Simulation summary

Q: What does r2SCAN give for Li2NiSn2 (I41/amd)?
A: The calculated band gap E_g is 0.00 eV.

Task: estimate the r2SCAN+rVV10 result for Mg(OH)2·H2O (P2_1, no. 4).
Answer: mass density 2.23 g cm⁻³ and cohesive energy of the solid 4.02 eV/atom

Task: estimate the r2SCAN result for WZnRa2O6 (R-3m, no. 166).
Answer: mass density 9.11 g cm⁻³, E_hull (compound itself excluded from the hull) 8 meV/atom and cohesive energy of the solid 5.55 eV/atom

Q: What does r2SCAN give for VNbSe4 (P-6m2, no. 187)?
A: The mass density is 5.65 g cm⁻³, the E_hull (compound itself excluded from the hull) is 23 meV/atom, the cohesive energy of the solid is 4.45 eV/atom and the DOS at E_F is 0.20 per eV per atom.

Task: estimate the G₀W₀@HSE06 result for ZnNiF4 (Cmmm) (start: HSE06).
Answer: QP energy gap E_g from HSE06-based G0W0 7.70 eV, G0W0/HSE06 lowest spin-allowed direct bandgap 7.74 eV, splitting between majority- and minority-spin conduction band edges in HSE06-based G0W0 0.00 eV and energy separation between spin-up and spin-down valence band maxima from one-shot GW on HSE06 0.00 eV

Task: estimate the HSEsol result for PtK2Cl5 (P4/mmm, no. 123).
Answer: total magnetic moment per atom 0.00 μB per atom

Task: estimate the PBE result for Mn4Cs2S5 (C2/m, no. 12).
Answer: total magnetic moment per atom 0.00 μB per atom

Task: estimate the r2SCAN+rVV10 result for EuZnSn (Imm2).
Answer: total magnetic moment per atom 0.00 μB per atom

Task: estimate the r2SCAN result for Th2BaSeS4 (I4/mcm, no. 140).
Answer: total magnetic moment per atom 0.00 μB per atom

Q: What does r2SCAN+rVV10 give for alpha-arsenic telluride (C2/m, no. 12)?
A: The atomic volume is 29.3 Å³/atom.
Experiment gives As2Te3 (C2/m) a volume of 28.45 Å³/atom (diffraction).

Task: estimate the r2SCAN+rVV10 result for NH4WCl4 (C2).
Answer: formation energy per atom -0.81 eV/atom

Task: estimate the r2SCAN result for La2OC2N4 (C2/m, no. 12).
Answer: formation energy per atom -1.40 eV/atom

Task: estimate the HSE06 result for AlCu3S3 (R-3, no. 148).
Answer: formation energy per atom -0.54 eV/atom

Task: estimate the r2SCAN result for Ta2WAu2 (I4/mmm) (no spin).
Answer: bulk modulus B 231 GPa

Task: estimate the r2SCAN result for Co2FeTa (P4/mmm, no. 123).
Answer: atomic volume 13.0 Å³/atom

Task: estimate the GW (G₀W₀@HSE06) result for Ne2MoS2 (P3m1, no. 156) (start: HSE06).
Answer: calculated band gap E_g 2.50 eV

Task: estimate the r2SCAN result for BiPtNp (F-43m, no. 216).
Answer: largest site-resolved magnetic moment 3.68 μB, net magnetization 0.00 T, magnitude of the spin polarization at the Fermi level 0.0 % and FM stabilisation energy against the most favourable competing order -18 meV per magnetic atom

Task: estimate the PBE result for Be2SrP2 (I4/mmm, no. 139).
Answer: atomic volume 16.8 Å³/atom

Task: estimate the r2SCANh result for SnTiCa2O6 (P2_1/c, no. 14).
Answer: total magnetic moment per atom 0.00 μB per atom

Task: estimate the PBEsol, harmonic result for AgKSe (P-6m2, no. 187) (element: K).
Answer: lowest zone-centre optic phonon wavenumber calculated with PBEsol (negative when imaginary) 75 1/cm, PBEsol maximum zone-center phonon frequency without the nonanalytic term 162 1/cm, PBEsol frequency of the softest cell-doubling mode (negative values denote imaginary modes) 38 1/cm, PBEsol frequency of the most unstable phonon mode (negative, or 0 if no mode is unstable) 0 1/cm, ω_max (PBEsol phonons) 198 1/cm and average phonon frequency (PBEsol) 103 1/cm

Q: What does r2SCAN give for Na3LaO4 (P6_3/mmc, no. 194)?
A: The mass density is 3.90 g cm⁻³ and the cohesive energy of the solid is 4.30 eV/atom.

Task: estimate the r2SCAN result for GaMg2Li (Fm-3m, no. 225).
Answer: total magnetic moment per atom 0.00 μB per atom

Q: What does r2SCAN+rVV10 give for LiMn2Br2Cl4 (P1)?
A: The E_hull (compound itself excluded from the hull) is 8 meV/atom.

Q: What does r2SCAN give for RbLi2As (Pmmn)?
A: The atomic volume is 25.1 Å³/atom.

Task: estimate the r2SCAN+U result for Mn4NF5 (Cmmm).
Answer: mass density 4.27 g cm⁻³

Q: What does r2SCAN give for Fe5LaO12 (P-31m, no. 162)?
A: The mass density is 5.37 g cm⁻³ and the E_hull (compound itself excluded from the hull) is 14 meV/atom.

Task: estimate the r2SCAN+rVV10 result for LiRhZr2S6 (R-3).
Answer: total magnetic moment per atom 0.00 μB per atom

Task: estimate the r2SCAN result for Eu2HF3 (P4/nmm, no. 129).
Answer: mass density 6.27 g cm⁻³, E_hull (compound itself excluded from the hull) 9 meV/atom, cohesive energy of the solid 4.78 eV/atom and DOS at E_F 0.31 per eV per atom

Task: estimate the r2SCAN result for Fe3CoO6 (Cm, no. 8).
Answer: largest site-resolved magnetic moment 3.70 μB, net magnetization 0.11 T and FM stabilisation energy against the most favourable competing order -398 meV per magnetic atom

Q: What does r2SCAN give for gamma-calcium sulfate (P6_222, no. 180)?
A: The ε_∞ (r2SCAN) is 2.34.
As measured, CaSO4 (anhydrite, Cmcm) has an electronic permittivity of 2.5 (polycrystal, optical frequencies).

Task: estimate the PBE result for wolframite-type iron vanadate.
Answer: calculated band gap E_g 0.58 eV
Experiment gives FeVO4 (phase I, P-1) a band gap of 2.1 eV.

Task: estimate the r2SCAN result for Mn2CoNi (P4/mmm).
Answer: total magnetic moment per atom 2.26 μB per atom